DFT results

tetragonal BaNi2As2 (space group I4/mmm) by DFT-PBEsol → V/N 19.3 Å³/atom
Au₅Ga₃ (space group No. 123) by DFT-HSE06 → ΔEf -0.12 eV/atom
Nb₈Cu (space group No. 139) by DFT-PBEsol → bulk modulus 183 GPa
zinc metasilicate (space group No. 72) by DFT-r2SCAN → a-axis lattice constant 9.361 Å, unit-cell edge length b 10.87 Å, c lattice constant 5.475 Å, nearest-neighbor distance averaged over all atoms 1.683 Å, minimum distance from Si to its nearest neighbors 1.618 Å, d_max from Si to its first coordination shell 1.626 Å
LaPO4 (space group I41/a) by MACE-MPA-0 (machine-learned potential) → ΔEf -3.17 eV/atom; vs measured: LaPO4 (P21/c): formation enthalpy = -1994 kJ/mol, or -3.445 eV/atom (powder, 298 K, oxide melt solution calorimetry)
Pb₂Sn₆Se₇S (space group No. 8) by r2SCAN+rVV10 → a-axis lattice constant 12.68 Å, unit-cell edge length b 8.466 Å, c lattice constant 8.622 Å, density 6.589 g/cm^3, nearest-neighbor distance averaged over all atoms 2.724 Å, interaxial angle β in the conventional cell 111.3 degrees
SiH₈ (space group No. 119), at 1 GPa by HSE06+D3 → V/N 9.9 Å³/atom
Ru₃Rh₂Co₂ (space group No. 166) by DFT-r2SCAN → net magnetic moment μ 0.71 μ_B/atom
PbCd₂ZnSe₄ (space group No. 8) by DFT-PBEsol (remark: doubtful: the gap is so narrow that the bands may be inverted) → orientationally averaged effective hole mass (harmonic average) 0.426 m₀
Pt₃Ni₄Cu (space group No. 139), at 5 GPa by PBEsol+DMFT → highest long-lived on-site d-electron moment in the paramagnetic (PM) phase 0.308 Bohr magnetons, largest instantaneous d-electron local moment 1.047 Bohr magnetons, quasiparticle mass enhancement 1.700
elpasolite Rb₂KYF₆ (space group No. 225) by BEEF-vdW (remark: doubtful) → orientationally averaged effective hole mass (harmonic average) 6.312 m₀
Zr₂VS₄Te₂ (space group No. 8), +3% shear strain between [010] and [001] by HSE06+D3(BJ) → net magnetic moment μ 0.20 μ_B/atom
Mn₁₄CrCo (space group No. 123), at 16 GPa by DFT-PBEsol → V/N 9.9 Å³/atom
CsFe₂Sb₂ (space group No. 139) by DFT-PBEsol → elastic constant C44 27.57 GPa, maximum local spin moment 2.018 Bohr magnetons
InAl₂As₂Sb (space group No. 8) by DFT-r2SCAN → density 4.571 g/cm^3, nearest-neighbor distance averaged over all atoms 2.520 Å, a-axis lattice constant 13.95 Å, unit-cell edge length b 4.229 Å, c lattice constant 5.985 Å, interaxial angle β in the conventional cell 115.0 degrees
CoNi₃Ge₂ (space group No. 99), +1.6% biaxial strain in the (001) plane by DFT-r2SCAN → optical reflectivity at a wavelength of 589 nm 56.37 %, n at 589 nm 3.340, extinction coefficient at 589 nm 3.433, n at 193 nm 1.379, extinction coefficient at 193 nm 2.048